1. Sr₂LaFe₂O₇ (I4/mmm, #139): r2SCAN+U Fe–O nearest-neighbor distance 1.94 Å, Sr–O nearest-neighbor distance 2.47 Å, La–O nearest-neighbor distance 2.69 Å
2. LiAc₃Ti₂O₉ (P3̄m1, #164): r2SCAN shifted to the HSE06 gap refractive index at 589 nm (E ⊥ c) 2.21, c-axis refractive index at 589 nm 2.20
3. BaScAsH₂ (Cmcm, #63): HSE theoretical Eg 0.47 eV
4. CoNi₆Ga (P4/mmm, #123): r²SCAN formation energy -0.14 eV per atom
5. neptunocene (C₁₆H₁₆Np): r2SCAN+rVV10 average Bader volume of Np 18.8 Å³, average Bader volume of C 11.2 Å³, average Bader volume of H 6.5 Å³
6. BiGeF₇ (P2₁, #4): r²SCAN average Bader volume of Bi 16.1 Å³, average Bader volume of Ge 5.4 Å³, average Bader volume of F 14.4 Å³
7. C₆H₉N₃OS (P2₁/c, #14): r2SCAN+rVV10 cell volume per atom 9.4 Å3/atom; vs expt.: volume = 9.88 Å³/atom (293 K, diffraction)
8. Sr₃Ca₂Pt₂ (C2/c, #15): r²SCAN average QTAIM charge of Sr 1.14 e, average QTAIM charge of Ca 1.04 e, average QTAIM charge of Pt -2.75 e
9. Ca₃Fe₃(AsO₄)₄ (P2₁/c, #14): r2SCAN+U cell volume per atom 13.7 Å3/atom
10. PtP2O6F2 (P-3): r2SCAN + spin-orbit coupling spin splitting of the valence band 0.00 meV, spin-splitting parameter α of the valence band 0.00 eV Å, spin splitting ΔCB 0.00 meV, spin-splitting coefficient αCB 0.00 eV Å
11. ZrNbC₂ (P4/mmm, #123): r²SCAN Nb–C nearest-neighbor distance 2.29 Å, Zr–C nearest-neighbor distance 2.29 Å
12. CaRh₂Al₂ (P4/nmm, #129): r²SCAN intraband plasma frequency 3.78 eV, r.m.s. Fermi speed 5.31 ×10⁵ m/s, λ × ρ0 19.1 ×10⁻¹⁶ Ω m², ωp,min 2.58 eV, largest principal value of ωp 4.25 eV, product of bulk resistivity and mean free path (ρ0λ) along the optimal axis 15.3 ×10⁻¹⁶ Ω m²
13. La₃Mg₂Ga₄ (C2/m, #12): r²SCAN 400–700 nm absorption cross section per volume of a sphere in water in the small-particle limit 15 μm²/μm³, 700–1350 nm absorption cross section per volume of a sphere in water in the small-particle limit 5.4 μm²/μm³
14. BaYAuTe₃ (Pnma, #62): r2SCAN+rVV10 conduction-band density-of-states effective mass 1.0 m_0, effective conduction band density of states (300 K) 2.7e+19 cm⁻³, gap to the next-higher conduction band 0.00 eV, hole effective mass mh* 0.38 m_0, density of states effective mass of holes 0.46 m_0, 300 K effective density of valence-band states NV 7.9e+18 cm⁻³
15. FrLiZnS2 (I-4m2): r²SCAN Vzz(Zn) 2.81 ×10²¹ V/m², EFG asymmetry (Zn) 0.00, unsigned quadrupole coupling constant (QCC) of Zn 8.28 MHz, highest nuclear quadrupole resonance frequency of zinc 2.48 MHz, Vzz(S) 7.69 ×10²¹ V/m², EFG asymmetry (S) 0.80
16. CoZr₂S₄ (Cm, #8): r²SCAN hydrostatic pressure coefficient of the energy gap -3.6 meV/GPa, theoretical band-gap deformation potential dE_g/d ln V 0.24 eV, theoretical derivative of the smallest direct gap with respect to ln V 2.19 eV, d ln M/d ln V 1.91, B 67.6 GPa
17. Cu2CoCrO4 (P-3m1): r2SCAN+U hydrostatic pressure coefficient of the energy gap 10.9 meV/GPa, theoretical band-gap deformation potential dE_g/d ln V -1.89 eV, theoretical derivative of the smallest direct gap with respect to ln V -2.07 eV, d ln M/d ln V 0.35, B 173 GPa
18. Rb₃LiMg₂Cl₈ (P3̄m1, #164): r2SCAN + spin-orbit coupling spin splitting of the valence band 0.00 meV, spin-splitting parameter α of the valence band 0.00 eV Å, spin splitting ΔCB 0.00 meV, spin-splitting coefficient αCB 0.00 eV Å
19. NiAlW₂O₈ (P1, #1): r2SCAN+U effective electron mass at 2° to the a* axis 5.5 m_0, me* (5° from c*) 12 m_0, electron effective mass at 5° from the b axis 30 m_0
20. Sr₂PtSi₃ (P6/mmm, #191): r²SCAN average Bader volume of Sr 18.9 Å³, average Bader volume of Pt 30.7 Å³, average Bader volume of Si 23.2 Å³
21. Ta₂MoMn (Fm3̄m, #225): r²SCAN electronic density of states at the Fermi level N(EF) 0.40 per eV per atom
22. La4CoInTe (Cmcm): r²SCAN L* value 73, a* (CIELAB colour) 1, CIE 1976 b* coordinate 6, CIELAB chroma C* 6
23. magnesioferrite (magnesium ferrite): r2SCAN+U conduction-band density-of-states effective mass 3.5 m_0, effective conduction band density of states (300 K) 1.6e+20 cm⁻³, separation between the lowest conduction band and the next one of the same spin 0.12 eV, hole effective mass mh* 2.5 m_0, density of states effective mass of holes 8.8 m_0, 300 K effective density of valence-band states NV 6.5e+20 cm⁻³
24. CrPdPt4 (Pmmm): r²SCAN unsigned quadrupole coupling constant (QCC) of Pd 31.6 MHz, highest nuclear quadrupole resonance frequency of palladium 8.66 MHz